Computed values

At the DFT-r2SCAN level, CuZnScS3 (R3m) shows a calculated band gap E_g of 1.23 eV. According to r2SCAN+rVV10, Mg2CdZn2Se5 (Imm2) has a calculated band gap E_g of 1.95 eV. According to r2SCAN+rVV10, CsCuS3Sn (#115) has a calculated band gap E_g of 0.31 eV. At the DFT-r2SCAN level, CsTi2TaS6 (P-6c2) shows a calculated band gap E_g of 0.00 eV. At the r2SCAN+rVV10 level, In2Ga3Sb3As2 (Imm2) shows a calculated band gap E_g of 0.30 eV. At the DFT-r2SCAN level, Au5Zn (#12) shows a calculated band gap E_g of 0.00 eV. According to r2SCAN+rVV10, B5CRb (#144) has a calculated band gap E_g of 1.44 eV. At the DFT-HSE06 level, BiK3O3 (#217) shows a calculated band gap E_g of 4.08 eV. According to DFT-HSE06, H4O4Si3 (#122) has a calculated band gap E_g of 7.05 eV. At the DFT-HSE06 level, BaN2O4SrTa2 (#36) shows a calculated band gap E_g of 1.77 eV. Measurements on BaN2O4SrTa2 (alloy, Pm-3m) find a band gap of 1.95 eV (diffuse reflectance). At the DFT-r2SCAN level, In2O7Ti2 (#12) shows a calculated band gap E_g of 3.80 eV. According to DFT-HSE06, KNaNbO6Ta (#105) has a calculated band gap E_g of 3.29 eV. According to DFT-HSE06, Tl12Ru12O41 (I-4m2) has a calculated band gap E_g of 0.29 eV. At the DFT-HSE06 level, HfTiSiN4 (P4122) shows a calculated band gap E_g of 0.25 eV. According to DFT-HSE06, AgPb2Nb3O10 (P3m1) has a calculated band gap E_g of 1.83 eV. At the DFT-HSE06 level, hexagonal Bi2Ge2Te5 (#164) shows a calculated band gap E_g of 0.98 eV.